First-principles data

formula  symmetry  case  observed  theory  calculated band gap Eg [eV]
hexagonal Pd2Ge  -  -  -  optB86b-vdW  0.00
Y2PtIn  P4/mmm, tetragonal  -  -  hybrid DFT (HSE06)  0.00
AgCd2GaSe4(100)  I-42m, tetragonal  15.0 Å thin film  bulk AgCd2GaSe4 (Pmn21): band gap 1.7 eV (293 K, optical absorption edge)  DFT (PBEsol)  0.80
Al3B2As5  Imm2  (100) surface, 5.6 Å film  -  hybrid DFT (HSE06)  0.50
Y5ZrSb6  C2/m, monoclinic  -  -  r²SCAN-L  0.00
AsSe2  C2/m, monoclinic  -  -  B1WC  1.18
CsAcS2(11-20)  R3m, rhombohedral  6.6 Å thin film  -  DFT (PBEsol)  2.07
Ru5Ni6Co  Immm, orthorhombic  -  -  vdW-DF2  0.00
Pd2Au2Al(110)  I4/mmm, tetragonal  8.2 Å thin film  -  hybrid DFT (HSE06)  0.00
CsK2OCl  P4/mbm, tetragonal  -  -  DFT (r2SCAN)  1.10
Rh4Ni  Immm  (001) surface, 19.7 Å film  -  hybrid DFT (HSE06)  0.00
β-Y2Si2O7  -  -  -  BEEF-vdW  5.03